Computed values

SnSSe, 2D sheet, biaxial strain ε_∥ = +2%
functional: HSE06
computed smallest direct gap: 2.192 eV

rhombohedral Hf4S7Se (R3m)
functional: r2SCAN
computed smallest direct gap: 0.826 eV

rhombohedral BiIn3O6 (R3)
functional: rSCAN
computed smallest direct gap: 2.666 eV

tetragonal PbZrO3 (P4mm), -1% (001) biaxial strain
functional: HSE06@PBE
computed smallest direct gap: 3.787 eV

YAl3N4 (Pm-3m), on the lattice of YSc3N4
functional: HSE06
computed smallest direct gap: 1.402 eV

tetragonal TlGaAl2Sb4 (P-4m2)
functional: HSE06
computed smallest direct gap: 0.409 eV

Li2TaNbO6 (R-3), -1% uniaxial strain along [1-100]
functional: HSE06@PBE
computed smallest direct gap: 4.942 eV

monoclinic HfZrO4 (P21/c)
functional: HSE06@PBE
computed smallest direct gap: 5.686 eV

monoclinic AuSbTe2O8 (P2)
functional: HSE06@PBE
computed smallest direct gap: 1.648 eV

orthorhombic Lu2YAl3O9 (Cmmm)
functional: HSE06@PBE
computed smallest direct gap: 5.403 eV

hexagonal Ga3V3N8 (P-6)
functional: PBEsol
remark: doubtful: the gap is so narrow that the bands may be crossed or inverted
computed smallest direct gap: 0.638 eV

trigonal InGa2N3 (P3m1)
functional: HSE06@PBE
computed smallest direct gap: 1.532 eV

BaSnHf2O6 (Amm2)
functional: PBE0@PBE
computed smallest direct gap: 5.249 eV

tetragonal KMgScN2 (P-4m2), uniaxially strained by +2.4% along [001], zero transverse strain
functional: PBEsol
computed smallest direct gap: 2.322 eV

orthorhombic ZrGeO4 (Cmmm)
functional: HSE06@PBE
computed smallest direct gap: 3.066 eV

MgZnO2 (P3m1), -0.8% biaxial strain in the (0001) plane
functional: HSE06@PBE
computed smallest direct gap: 3.305 eV
observed: MgZnO2 (alloy, P63mc): band gap 4.5 eV (film)

orthorhombic NaZnF3 (Pnma), -1.5% (001) biaxial strain
functional: r²SCAN+rVV10
computed smallest direct gap: 4.591 eV

monoclinic InGaP2 (Cm), pressure: 0.5 GPa
functional: HSE06@PBE
computed smallest direct gap: 1.929 eV
observed: InGaP2 (alloy, F-43m) at ambient pressure: band gap 1.9 eV (295 K)

rhombohedral Mg2TiSiO6 (R3)
functional: PBE+U
computed smallest direct gap: 3.641 eV

trigonal ZnCd2Se2Te (P3m1)
functional: PBEsol
computed smallest direct gap: 0.533 eV

orthorhombic TaNbO5 (Pmc21), -1.5% (010) biaxial strain
functional: RPBE
computed smallest direct gap: 2.792 eV

beta-Ge3N4, +2.4% (0001) biaxial strain
functional: WC
computed smallest direct gap: 1.276 eV

SiCO4 (C2)
functional: PBE
computed smallest direct gap: 6.314 eV

tetragonal CaBr2 (P42/mnm), lattice parameters set to CaCl2 values
functional: HSE06@PBE
computed smallest direct gap: 5.811 eV